First-principles data

Calculations on manganese iron germanide (MnFeGe2) in P4/mmm with OFR2 (remark: doubtful) yield a volume per atom of 12.2 Å3/atom. In experiments on unstrained TiAl2 (Cmmm), the volume is 16.09 Å³/atom (diffraction). With EAM (force field), we obtain for TiAl2 in I41/amd (-0.8% biaxial strain in the (100) plane) a volume per atom of 16.5 Å3/atom. With LAK, we obtain for LuMn2Sn2 intermetallic in I4/mmm (remark: not the ground state) a density of states N(E) averaged over approximately EF ± 0.2 eV of 0.466 states/eV per atom, an electron spin polarization in an energy window around EF of -57.05 % and a maximum atom-resolved spin moment of 3.964 μB. Calculations on nickel gallium phosphide (Ni5GaP) in P4/mmm with DFT (r2SCAN) yield a single-crystal elastic constant C33 of 319.0 GPa, a single-crystal elastic constant C44 of 110.9 GPa, a Poisson's ratio (Voigt–Reuss–Hill average) of 0.293, an isotropic aggregate VP of 6.398 km/s, a polycrystalline shear wave velocity of 3.464 km/s and a Debye temperature from elastic constants of 513.6 K. Calculations on In3P2As in Immm with GFN1-xTB (tight binding) yield a bulk modulus B of 97 GPa. Calculations on tungsten zirconium sulfide (WZrS4) in Cmm2 with GFN1-xTB (tight binding) (remark: doubtful: it relaxed to a cell whose proportions differ from the given one's by over 8%; without LO-TO splitting) yield a highest Γ-point phonon frequency of 369 cm-1. Calculations on strontium lanthanum ruthenium oxide (Sr2LaRuO6) in P4/mmm (in the unit cell of Sr2ScRuO6) with PBEsol+DMFT yield a largest long-lived d-shell local moment in the paramagnetic state of 1.271 μB, a largest instantaneous d-electron local moment of 1.778 μB and a mass enhancement m*/m of 3.306. With r2SCAN+D3(BJ), we obtain for lutetium selenide (LuSe5) in Cmcm (+3% (010) biaxial strain) a density of states N(E) averaged over approximately EF ± 0.4 eV of 0.549 states/eV per atom, a strain-induced change in total energy of 14.27 meV atom⁻¹ and a ⟨σ∥⟩ (tension positive) of 2.446 GPa. Calculations on tetragonal strontium hafnium oxide with HSE06+BSE yield a binding energy of the first direct exciton of 0.546 eV and a BSE refractive index at 589 nm of 2.132. With optPBE-vdW, we obtain for AgAu2Sn4 intermetallic in R-3m (remark: doubtful: it includes the strain energy of another functional's geometry) a formation energy from the elements of -0.07 eV/atom. With DFT-PBEsol, we obtain for lithium erbium sulfide (LiErS2) in R-3m a volume per atom of 19.2 Å3/atom. With DFT-PBEsol, we obtain for BaCdMnO4 in Fmm2 (remark: doubtful: it relaxed to a cell whose proportions differ from the given one's by over 8%) a formation energy from the elements of -1.83 eV/atom. With rVV10, we obtain for C5H13Cl3N2Cd in P21 (on the lattice of C5H13Cl3N2Zn) (remark: doubtful) a mh* (harmonic average over directions) of 2.708 m_0. With DFT (LDA), we obtain for ordered Cd0.25Zn0.75S0.75Se0.25 in P3m1 a mh* (harmonic average over directions) of 0.358 m_0. Calculations on AlBNP in C2/m with rev-vdW-DF2 yield a volume per atom of 12.9 Å3/atom. Measurements on LaSb2 (Cmce) find a formation enthalpy of -276 kJ/mol (300 K, direct-reaction isoperibol calorimetry). With DFT-PBEsol, we obtain for LaSb2 in Cmmm a formation energy from the elements of -0.90 eV/atom. With r2SCAN0, we obtain for Ag3AsS3Te in R3m a theoretical minimum direct band gap of 2.184 eV. With HSE12s, we obtain for RuRhNiAg intermetallic in Cmm2 a density of states N(E) averaged over approximately EF ± 0.2 eV of 0.672 states/eV per atom and a mean magnitude of the group velocity on the Fermi surface of 5.456 10⁵ m/s. Calculations on a nanosheet of TiSnTeS3 (in the unit cell of ZrSnTeS3) with DFT (r2SCAN) yield a density of states N(E) averaged over approximately EF ± 0.2 eV of 0.203 states/eV per atom. Calculations on LiLaPd intermetallic in P-62m with DFT-PBEsol yield a theoretical band gap Eg of 0.00 eV. Calculations on Na3BrI2 in P1 (P1 order with 50% unlike pairs) with DFT-PBEsol yield a ΔE vs. Imm2 order of 1.633 meV atom⁻¹. With HSE06+D3(BJ), we obtain for C10H12N2O8S2 in P-1 (at 1 GPa) a theoretical minimum direct band gap of 5.142 eV. Experimentally, unstrained CuAlS2 (I-42d) has a hole mass of 1.1 m_e (single crystal, heavy holes, topmost valence band V1, from exciton translation mass 1.0-1.3, exciton reflectivity analysis). With DFT (r2SCAN), we obtain for chalcopyrite copper aluminum sulfide in I-42d (-1% (001) biaxial strain) a mh* (harmonic average over directions) of 0.869 m_0, a strain-induced change in total energy of 1.248 meV atom⁻¹ and a ⟨σ∥⟩ (tension positive) of -1.023 GPa. With vdW-DF-cx, we obtain for potassium vanadium bromide (KV2Br6) in P-31m (spin polarisation off) a volume per atom of 29.1 Å3/atom. With DFT-PBEsol, we obtain for barium yttrium oxide (Ba3Y4O9) in R3 (-1.2% (0001) biaxial strain) a strain component in the direction normal to (0001) of 0.770 %. As measured, Ti2Sn (P63/mmc) has a = 4.653, c = 5.7 Å (Ni2In type). Calculations on Ti2Sn intermetallic in P63/mmc with DFT-PBEsol yield a lattice parameter along the a axis of 4.692 Å, a lattice parameter c of 5.568 Å, a density ρ of 6.708 g/cm³ and a mean nearest-neighbour distance of 2.734 Å. Calculations on VPd3 in P63/mmc with PBEsol+DMFT yield a largest long-lived d-shell local moment in the paramagnetic state of 1.416 μB, a largest instantaneous d-electron local moment of 2.325 μB and a mass enhancement m*/m of 2.211. Calculations on In8N3As4Sb in P3m1 with vdW-DF-C09 (remark: doubtful: it includes the strain energy of another functional's geometry) yield a formation energy from the elements of 0.06 eV/atom. Experimentally, unstrained V3Si (Pm-3n) has a volume of 13.15 Å³/atom (diffraction). Calculations on A15 trivanadium silicide in Pm-3n ([110] axis strained uniaxially by +1%) with CHGNet 0.3.0 (machine-learned potential) yield a volume per atom of 13.1 Å3/atom. Calculations on lead tin zinc selenide (PbSnZnSe3) in I4mm with hybrid DFT (HSE06) yield a volume per atom of 26.3 Å3/atom. With MACE-MPA-0 (machine-learned potential), we obtain for MgScPt4Ga2 intermetallic in Amm2 a formation energy from the elements of -0.86 eV/atom. Calculations on yttrium silicide (Y3Si) in Pm-3m with PET-MAD-S 1.6 (machine-learned potential) yield a volume per atom of 25.0 Å3/atom.